ZrGaGe2 [I4/mmm]
functional: PET-OMAD-S (machine-learned potential)
G_VRH: 41.20 GPa
Hill-averaged Young's modulus: 109.3 GPa
C11: 159.8 GPa
C12: 107.1 GPa
C13: 59.86 GPa
C33: 170.9 GPa

Ba2HgO2Br2 [C2/m], +2.4% strain along [001], no Poisson relaxation
functional: PBEsol
total energy per atom referenced to zero strain: 2.528 meV atom⁻¹
uniaxial normal stress (compression negative): 1.282 GPa

ordered Mg0.2Cd0.8S [R3m], ε_biax = -2.4% in the (11-20) plane
functional: PBE0
computed bandgap energy: 3.01 eV

Cs2SnZn2Te4 [C2/m]
functional: PET-MAD-S 1.6 (machine-learned potential)
cell volume per atom: 36.2 Å^3/atom

Ag3SiF7 [Cm], (100) in-plane biaxial strain of +4.5%, no out-of-plane cell relaxation
functional: HSE06
computed bandgap energy: 3.07 eV

zinc-blende MgSe [F-43m]
functional: HSE06+BSE
n_BSE(589 nm): 2.452
experiment: MgSe (phase not stated): refractive index 2.42 (at 589 nm)

FrInO2 [I-42d]
functional: PBEsol
remark: without LO-TO splitting
highest Γ-point phonon frequency: 657 cm-1

ordered InSiTe1.5S1.5 [Cm]
functional: r2SCAN+D3(BJ)
density ρ: 4.772 g/cc
⟨dNN⟩: 2.357 Å
a-axis length: 6.676 Å
unit cell dimension b: 11.47 Å
c lattice constant: 6.955 Å
conventional unit-cell parameter β: 91.78 deg

YAgAu2 [I4/mmm]
functional: MACE-MPA-0 (machine-learned potential)
C44: 31.68 GPa
Hill-averaged Poisson ratio: 0.431

ZrAgGe2 [P4/nmm]
functional: BLYP
ΔHf: -0.25 eV per atom

YTlSSe [P-6m2], -2.4% uniaxial strain along [0001]
functional: WC
cell volume per atom: 26.0 Å^3/atom

body-centered cubic vanadium metal, uniaxial strain ∥ [111]: -0.75%
functional: PBEsol
remark: doubtful: the average over energy may be far from the value at the Fermi level itself, and can even change the other way
average DOS within approximately ±0.2 eV of the Fermi level: 1.732 states/eV per atom

LaGeTaO6 [P-31c]
functional: PBEsol
remark: doubtful
orientationally averaged effective hole mass (harmonic average): 3.433 m0

La2Sn3SiSb2 [Fmmm]
functional: PET-OMat-S (machine-learned potential)
ΔHf: -0.49 eV per atom

KLiSe [P4/nmm]
functional: rev-vdW-DF2
ΔHf: -1.27 eV per atom

ordered AgAlSe0.5S1.5 [C2]
functional: PET-OMAD-S (machine-learned potential)
ΔHf: -0.71 eV per atom

Sr2Cu2InSi [P4mm], lattice parameters set to Sr2Ir2InSi values
functional: vdW-DF2
computed bandgap energy: 0.00 eV

TaCr7 [I4/mmm]
functional: r2SCAN
remark: without LO-TO splitting
highest Γ-point phonon frequency: 340 cm-1

ordered In0.75Ga0.25P0.75As0.25 [R3m]
functional: HSEsol
computed lowest direct bandgap: 0.888 eV

ordered MgCdSnSe2.5S0.5 [Cm]
functional: r2SCAN
ΔHf: -0.83 eV per atom

SrMgPd2Zn [I-4m2]
functional: AM05
remark: doubtful: it includes the strain energy of another functional's geometry
ΔHf: -0.50 eV per atom

Mg3ZnO4 [Pmm2], at 16 GPa
functional: PET-OMat-S (machine-learned potential)
cell volume per atom: 10.4 Å^3/atom

L12 Pd3Sn [Pm-3m], -1.5% biaxial strain in the (111) plane
functional: r2SCAN
cell volume per atom: 15.7 Å^3/atom
experiment: unstrained Pd3Sn (Pm-3m): volume 15.71 Å³/atom (diffraction)

InVSe2 [P-6m2], shear strain of +0.75% between the [0001] and [1-100] directions
functional: PBEsol
minimum optical phonon frequency ω_min at the Γ point (imaginary modes negative): 18.56 cm-1

ordered WIn0.5Ga0.5O4 [Imm2], at 1.5 GPa
functional: r2SCAN
minimum optical phonon frequency ω_min at the Γ point (imaginary modes negative): 88.34 cm-1

LiLu2RuO6 [P21/c], uniaxial strain ∥ [010]: -2.4%
functional: r2SCAN
minimum optical phonon frequency ω_min at the Γ point (imaginary modes negative): 58.72 cm-1

gallium monoarsenide [P42/mnm], (001) in-plane biaxial strain of +3.6%, no out-of-plane cell relaxation
functional: LDA (VWN)
computed bandgap energy: 0.00 eV
experiment: unstrained GaAs (phase not stated): band gap 1.4 eV (direct, absorption edge)

VGeAs [I4mm], lattice parameters set to NbGeAs values
functional: HSE06
remark: doubtful: the run may have ended in a false, metastable or unconverged electronic or spin state
minimum optical phonon frequency ω_min at the Γ point (imaginary modes negative): 116.4 cm-1

SnSi2Ge3 [Cm]
functional: TASK
orientationally averaged effective hole mass (harmonic average): 0.130 m0

Ti4Ru3Cu [Pmmm]
functional: r2SCAN
cell volume per atom: 14.4 Å^3/atom

BaRuIrAs2 [I-4m2]
functional: r2SCAN+SOC
ΔHf: -0.81 eV per atom

IrAlF6 [R-3]
functional: HISS
minimum optical phonon frequency ω_min at the Γ point (imaginary modes negative): 140.8 cm-1